KNi2Se2 (I4/mmm): theory against experiment

### Superconducting temperature
| source | value | notes |
|---|---|---|
| isotropic Eliashberg theory in PBEsol | 4.1 K | calculated |
| anisotropic Eliashberg theory in PBEsol | 4.2 K | calculated |
| measured | 0.8 K | by heat capacity, on a powder |

### Band gap
| source | value | notes |
|---|---|---|
| WC | 0.00 eV | calculated |
| r²SCAN+rVV10 | 0.00 eV | calculated |
| PBEsol | 0.00 eV | calculated |
| MS1 | 0.00 eV | calculated |
| r²SCAN | 0.00 eV | calculated |
| PBEsol+DMFT | 0.00 eV | calculated |
| rev-vdW-DF2 | 0.00 eV | calculated |
| vdW-DF3-opt1 | 0.00 eV | calculated |
| HSE06 | 0.00 eV | calculated |
| PW91 | 0.00 eV | calculated |
| LDA | 0.00 eV | calculated |
| AM05 | 0.00 eV | calculated |
| vdW-DF-cx | 0.00 eV | calculated |
| revTPSS | 0.00 eV | calculated |
| measured | 0 eV | a metal, no gap |

### Lattice constant a
| source | value | notes |
|---|---|---|
| PBEsol | 3.876 Å | calculated |
| r²SCAN | 3.913 Å | calculated |
| measured | 3.904 Å | diffraction |
| measured | 3.909 Å | 300 K, diffraction |

### Volume
| source | value | notes |
|---|---|---|
| AM05 | 19.55 Å³/atom | calculated |
| LDA | 18.31 Å³/atom | calculated |
| PBEsol | 19.2 Å³/atom | calculated |
| r²SCAN+rVV10 | 19.69 Å³/atom | calculated |
| rev-vdW-DF2 | 19.7 Å³/atom | calculated |
| vdW-DF-cx | 19.39 Å³/atom | calculated |
| vdW-DF3-opt1 | 19.16 Å³/atom | calculated |
| SevenNet-l3i5 (machine-learned potential) | 20.43 Å³/atom | calculated |
| revTPSS | 19.71 Å³/atom | calculated |
| MACE-MPA-0 (machine-learned potential) | 19.81 Å³/atom | calculated |
| PBE | 20.61 Å³/atom | calculated |
| SevenNet-0 (machine-learned potential) | 20.9 Å³/atom | calculated |
| WC | 19.51 Å³/atom | calculated |
| r²SCAN | 19.94 Å³/atom | calculated |
| measured | 20.49 Å³/atom | diffraction |
| measured | 20.49 Å³/atom | 300 K, diffraction |

### Debye temperature
| source | value | notes |
|---|---|---|
| PBEsol | 241.8 K | calculated |
| measured | 211 K | ThCr2Si2-type tetragonal, powder, calorimetric, specific heat |

### Lattice constant c
| source | value | notes |
|---|---|---|
| r²SCAN | 13.02 Å | calculated |
| PBEsol | 12.8 Å | calculated |
| measured | 13.443 Å | diffraction |